AuIn2Ga2 in P4/mbm; r2SCAN meta-GGA; absorption cross section per particle volume (C_abs/V) for a small sphere immersed in water, 400 to 700 nm 6.3 μm²/μm³; absorption cross section per particle volume (C_abs/V) for a small sphere immersed in water, 700 to 1350 nm 1.9 μm²/μm³
Co₃Ge₄ in No. 12; r2SCAN meta-GGA; modulus of rigidity (G) 67.2 GPa; Young's modulus E 172 GPa; negative ratio of transverse to axial strain 0.28; theoretical density 7.90 g/cm^3; inverse volume compressibility 131 GPa; elastic anisotropy index Aᵁ 0.90
Fe₂Ti₃W(PO₄)₆ in No. 1; r2SCAN+U; modulus of rigidity (G) 45.1 GPa; Young's modulus E 122 GPa; negative ratio of transverse to axial strain 0.35; theoretical density 3.73 g/cm^3; inverse volume compressibility 131 GPa; elastic anisotropy index Aᵁ 0.37
Ba₅In₄Sb₆ in No. 59; r2SCAN+rVV10; volume per atom 36.6 Å^3/atom [experiment: volume = 36.12 Å³/atom (120 K, diffraction)]
BaDyFe2O5 in Pmma; r2SCAN+U shifted to the HSE06 gap; refractive index at 589 nm for light polarized along a 2.33; refractive index n_b at 589 nm 2.29; refractive index n_c at 589 nm 2.23
MnSnO₄ in No. 109; r2SCAN+U; average spin moment per Mn atom including induced moments 3 μ_B
Sr2V2O7 in C2/m; r2SCAN shifted to the HSE06 gap; photon energy at which the direct absorption coefficient reaches 1 μm⁻¹ 5.08 eV; calculated E_onset − E_g 0.19 eV; photon energy at which the direct absorption coefficient reaches 10 μm⁻¹ 5.13 eV; linear absorption coefficient (direct transitions, 589 nm) 0.00 per μm; ideal solar cell efficiency for a 0.5 μm thick absorber with direct absorption only 0.0 %
C15 NpFe₂ in No. 227; r2SCAN meta-GGA; mean net atomic charge of Np from Bader analysis 0.73 e; mean net atomic charge of Fe from Bader analysis -0.37 e